First-principles data

GaLuY3B3 [#8]
functional: r2SCAN meta-GGA
remark: doubtful: the cell and its end members may not have kept one structure
E_mix (ref. Y3LuB4 and Y3LuGa4, both Cm): 188.2 meV per atom

YLu3Sb2S2 [Cm]
functional: DFT (PBEsol)
DOS within ~0.2 eV of EF: 0.374 states/eV per atom
shear modulus (VRH average): 50.56 GPa
Young's modulus (Voigt–Reuss–Hill average): 125.9 GPa
VRH Poisson's ratio: 0.245
vL (polycrystal): 4.247 km s⁻¹
polycrystalline shear wave velocity: 2.467 km s⁻¹

ordered AlP0.5As0.25Sb0.25 [#156]
functional: HSE06 hybrid DFT
remark: doubtful
electron band mass: 0.35 m0

4H-ZnS
functional: HSE12
computed direct gap Eg,dir: 3.820 eV
measured: band gap 3.85 eV (4H)

V2Ta [P-3m1], on the lattice of V2W
functional: r2SCAN meta-GGA
phonon-limited basal-plane resistivity at room temperature: 40.30 μΩ cm
c-axis resistivity due to electron-phonon scattering at room temperature: 31.95 μΩ cm
electron-phonon coupling strength λ: 1.523
mean free path of electrons at room temperature: 1.523 nm

MgYAu2Cd2 [P-3m1], +1% biaxial strain in the (0001) plane
functional: LDA+SOC
DOS within ~0.2 eV of EF: 0.491 states/eV per atom

LaPtIrGe2 [I-4m2]
functional: DFT (PBEsol)
ρλ figure of merit for basal-plane transport: 17.91 10⁻¹⁶ Ω m²
c-axis resistivity–mean free path product: 14.29 10⁻¹⁶ Ω m²
VRH Poisson's ratio: 0.286
vL (polycrystal): 4.391 km s⁻¹
polycrystalline shear wave velocity: 2.405 km s⁻¹
elastic Debye temperature θD: 302.5 K

K3RbCl4F4 [Amm2]
functional: HSE03
computed E_gap: 4.30 eV

CGe9Si2 [#156]
functional: GFN1-xTB (tight binding)
atomic volume: 22.0 Å³/atom

SnTi2N [#160]
functional: LDA+SOC
DOS within ~0.2 eV of EF: 0.621 states/eV per atom
average vF: 3.517 10⁵ m/s

BiYO4 [#15]
functional: r2SCAN meta-GGA
cell length a: 7.216 Å
lattice parameter b: 11.11 Å
c-axis length: 5.237 Å
calculated density: 7.593 g/cc
average nearest-neighbor distance ⟨dNN⟩: 2.090 Å
β (conventional cell): 131.1 degrees

Cu4SiP [#166]
functional: r2SCAN meta-GGA
phonon-limited basal-plane resistivity at room temperature: 6.763 μΩ cm
c-axis resistivity due to electron-phonon scattering at room temperature: 7.851 μΩ cm
electron-phonon coupling strength λ: 0.346
mean free path of electrons at room temperature: 11.42 nm

BiTlAu2Cl6 [#148]
functional: HSE06 hybrid DFT
computed E_gap: 3.31 eV

TiNbTa2N4 [#25]
functional: DFT (PBEsol)
DOS within ~0.2 eV of EF: 0.446 states/eV per atom
shear modulus (VRH average): 218.5 GPa
Young's modulus (Voigt–Reuss–Hill average): 536.8 GPa
VRH Poisson's ratio: 0.229
vL (polycrystal): 7.451 km s⁻¹
polycrystalline shear wave velocity: 4.420 km s⁻¹

PdRb2F5 [#123], pressure: 2.5 GPa
functional: HSE12s
remark: without LO-TO splitting
highest Γ-point phonon frequency: 571 cm-1

Al4Ti2Ta [#139]
functional: r2SCAN meta-GGA
atomic volume: 16.2 Å³/atom

Ge3Si7 [R3m]
functional: GFN1-xTB (tight binding)
remark: without LO-TO splitting
highest Γ-point phonon frequency: 434 cm-1
measured: Ge3Si7 (alloy, Fd-3m): highest zone-centre phonon 499 cm⁻¹ (film, Raman)

Nb2TiBaO8 [#164], uniaxial strain ∥ [11-20]: -1.5%
functional: DD-r2SCANH
computed direct gap Eg,dir: 5.671 eV

V2Al3Fe6Si [#65]
functional: DFT (PBEsol)
bulk modulus K: 233 GPa

Na2SiTeO6 [R3]
functional: SevenNet-0 (machine-learned potential)
shear modulus (VRH average): 41.35 GPa
Young's modulus (Voigt–Reuss–Hill average): 107.1 GPa
c11: 224.9 GPa
c12: 92.25 GPa
c13: 29.74 GPa
c33: 108.2 GPa

AlB2N3 [#8], biaxially strained by +1% in the (001) plane
functional: r2SCAN+rVV10
E_strain: 2.720 meV per atom
average in-plane normal stress (+ tensile, − compressive): 5.394 GPa

Cd2MgS2Te [Imm2]
functional: PET-OMAD-S (machine-learned potential)
bulk modulus K: 50 GPa

fluorite-type Sn2Pt
functional: PET-OMAD-S (machine-learned potential)
remark: without LO-TO splitting
highest Γ-point phonon frequency: 142 cm-1

W3Ta2TiN6 [#156]
functional: HSE06 hybrid DFT
remark: doubtful: it includes the strain energy of another functional's geometry
ΔHf: -0.74 eV per atom

NiCoZrHf [#38]
functional: PBEsol+DMFT
largest screened d-shell local moment in the paramagnetic phase: 0.112 μ_B
maximum instantaneous local moment of a d shell: 1.429 μ_B
ratio of the quasiparticle effective mass to the band mass: 1.120

Ga4AlSb5 [R3m]
functional: DFT (PBEsol)
bulk modulus K: 52 GPa

beta-KrF2, pressure: 2 GPa
functional: r2SCAN+rVV10
atomic volume: 17.6 Å³/atom

WC-type MoC, biaxially strained by +2% in the (10-10) plane
functional: PET-OMAD-S (machine-learned potential)
frequency of the lowest Γ-point optical mode (negative values denote imaginary frequencies): 529.4 cm-1

InScCu2O2Te2 [P4mm], at 15 GPa
functional: r2SCAN meta-GGA
DOS within ~0.2 eV of EF: 0.195 states/eV per atom

Cs4OI2 [#139]
functional: PET-OMAD-S (machine-learned potential)
remark: without LO-TO splitting
highest Γ-point phonon frequency: 201 cm-1

BaCuAs2 [R-3m]
functional: HSE06 hybrid DFT
atomic volume: 24.1 Å³/atom

hcp In
functional: HISS
atomic volume: 26.5 Å³/atom
measured: In (I4/mmm): volume 26.14 Å³/atom (diffraction)